Compound	Space group	Case	Method	Remark	Result	expt.
rock-salt YAs	Fm-3m	-	r2SCAN	-	average volume per atom 25 Å³/atom	volume = 24.21 Å³/atom (diffraction)
YHfFe4	F-43m	-	PBEsol	-	density 9.502 g/cm³; avg. NN distance r_NN 2.609 Å; unit cell dimension a 7.001 Å; average Y-site bond length (16 nearest neighbors) 2.936 Å	-
WTeO	-	sheet	PET-OMAD-S (machine-learned potential)	-	minimum optical phonon frequency ω_min at the Γ point (imaginary modes negative) 88.65 1/cm	-
MgCu2Se2	P-4m2	uniaxial [100] strain of +0.5%	rSCAN	-	average volume per atom 20 Å³/atom	-
Ga2AlBN4	Pm	biaxial ε_∥ = -1%, (001) plane	SevenNet-0 (machine-learned potential)	-	average volume per atom 10 Å³/atom	-
NbAl5	P-3m1	-	PBEsol	-	average volume per atom 17 Å³/atom	-
SnSiO4	Cmmm	on the lattice of GeSiO4	PBE0	-	calculated band gap 6.8 eV	-
TiAl3	Pmm2	-	r2SCAN	-	transverse elastic wave velocity in the polycrystal 4.546 km/s; Debye temperature Θ_D from the average sound velocity 596.1 K	TiAl3 (I4/mmm): Debye temperature = 681 K (single crystal, 295 K, from elastic constants, ultrasonic velocities)
ordered Hg0.5Zn0.5S0.375Te0.625	P3m1	-	PET-MAD-S 1.6+D3(BJ) (machine-learned potential)	-	elastic constant C44 15.58 GPa; Voigt-Reuss-Hill Poisson ratio ν_VRH 0.343; longitudinal wave velocity of the polycrystalline aggregate 3.329 km/s; transverse elastic wave velocity in the polycrystal 1.629 km/s; Debye temperature Θ_D from the average sound velocity 179.9 K	-
In2GeSiO7	Cm	+1.2% biaxial strain in the (001) plane	PBE	-	strain energy E_s 1.661 meV atom⁻¹; average in-plane stress (σ_xx + σ_yy)/2 (tensile > 0) 1.934 GPa	-
Ag3NbSe4	Imm2	-	PBEsol	-	density 6.086 g/cm³; avg. NN distance r_NN 2.509 Å; unit cell dimension a 7.741 Å; unit-cell parameter b 8.712 Å; unit-cell edge length c 11.85 Å	-
Mg2ScAsO2	I4/mmm	at a pressure of 4 GPa	PET-OMAD-S (machine-learned potential)	-	average volume per atom 13 Å³/atom	-
Hg2PF	R3m	-	RPBE	doubtful: it includes the strain energy of another functional's geometry	E_form -0.2 eV/atom	-
PbZn2PBi	P4mm	-	PET-OMAD-S (machine-learned potential)	-	E_form 0.1 eV/atom	-
Ge2SiN4	Cc	uniaxial [010] strain of -1%	LDA	-	calculated min. direct gap 2.860 eV	-
CoCuAl2	P2/m	-	PBE	-	density of states within about 0.2 eV of the Fermi energy 0.552 states/eV per atom; mean Fermi velocity ⟨v_F⟩ 4.229 10⁵ m/s	-